- RbCdSbBr3Cl3 (P1), -1.6% axial strain in the [100] direction: r2SCAN meta-GGA (remark: without LO-TO splitting) highest zone-center phonon 231 cm⁻¹
- NbCr2C2N (Amm2), on the lattice of NbW2C2N: r2SCAN meta-GGA (remark: without LO-TO splitting) highest zone-center phonon 559 cm⁻¹
- Li2TlBiO4 (I-42m): r2SCAN+D4 (remark: without LO-TO splitting) highest zone-center phonon 486 cm⁻¹
- Nb2V3Fe (R-3m), +3% (0001) biaxial strain: GGA-PBEsol (remark: without LO-TO splitting) highest zone-center phonon 392 cm⁻¹
- β-SrBr2 (Fm-3m): optB88-vdW (remark: without LO-TO splitting) highest zone-center phonon 118 cm⁻¹
- BaCaAg2AsP (C2/m): MACE-MPA-0 (machine-learned potential) (remark: without LO-TO splitting) highest zone-center phonon 238 cm⁻¹
- CsAgC2 (P4/mmm): DFT-LDA (remark: without LO-TO splitting) highest zone-center phonon 2023 cm⁻¹; vs measured: CsAgC2 (P42/mmc): highest zone-centre phonon = 1965 cm⁻¹ (powder, Raman)
- WO2 (Fm-3m), -1% (001) biaxial strain: PET-MAD-S 1.6 (machine-learned potential) (remark: without LO-TO splitting) highest zone-center phonon 552 cm⁻¹
- MgCu (P4/mmm), at the lattice parameters of MgNi: HSEsol (remark: without LO-TO splitting) highest zone-center phonon 302 cm⁻¹
- Ta2Zr2GeSi (P4mm): r2SCAN meta-GGA (remark: without LO-TO splitting) highest zone-center phonon 383 cm⁻¹
- SrZn2In (F-43m), at the lattice parameters of SrMg2In: GGA-PBEsol (remark: without LO-TO splitting) highest zone-center phonon 126 cm⁻¹
- SrCdO2 (Pnma): r2SCAN+D3(BJ)-ATM (remark: without LO-TO splitting) highest zone-center phonon 549 cm⁻¹
- CsNaS (P42/mmc): GAM (remark: without LO-TO splitting) highest zone-center phonon 193 cm⁻¹
- BSCl (P21/m): rev-vdW-DF2 (remark: without LO-TO splitting) highest zone-center phonon 916 cm⁻¹
- SrMgC2O6 (R-3), +1% (0001) biaxial strain: GGA-PBEsol (remark: without LO-TO splitting) highest zone-center phonon 1430 cm⁻¹
- SiC (Cmmm), under 9 GPa: BEEF-vdW (remark: doubtful: the k-mesh, or the interpolation on it, may be too coarse; without LO-TO splitting) highest zone-center phonon 1454 cm⁻¹; vs measured: SiC (3C (zinc blende), F-43m) at ambient pressure: highest zone-centre phonon = 797.5 cm⁻¹ (292 K, FTIR reflectance)